DFT results

## BaPb₃Se₃S (#139)
PBEsol results
atomic volume: 29.5 A^3/atom

## rock-salt LuS (Fm-3m)
HSE06 results
atomic volume: 19.4 A^3/atom
experiment: volume 18.82 Å³/atom (diffraction)

## Ta₅Mo (#123)
PET-OMat-S (machine-learned potential) results
atomic volume: 17.8 A^3/atom

## K₅RbBr₆ (#8)
r2SCAN results
atomic volume: 37.1 A^3/atom

## SrPd2As4 (I4/mmm)
MACE-MPA-0 (machine-learned potential) results
atomic volume: 23.9 A^3/atom

## La₅Tl₃ (#140)
r2SCAN results
atomic volume: 33.2 A^3/atom

## Ag₃GaAl₂ (#59)
r2SCAN results
atomic volume: 16.5 A^3/atom

## Hf₂Zr₃S₇Se₃ (#8)
r2SCAN+rVV10 results
atomic volume: 23.5 A^3/atom

## YbPdPt₄ (#65)
PBEsol results
atomic volume: 17.5 A^3/atom

## TaNbS₄ (#10)
rVV10 results
atomic volume: 20.4 A^3/atom

## Mg₆Cd₂Zn₄Te₃S₉ (#6)
PBEsol results
atomic volume: 24.0 A^3/atom

## TaW₃N₄ (#187)
PET-OMat-S (machine-learned potential) results
atomic volume: 10.5 A^3/atom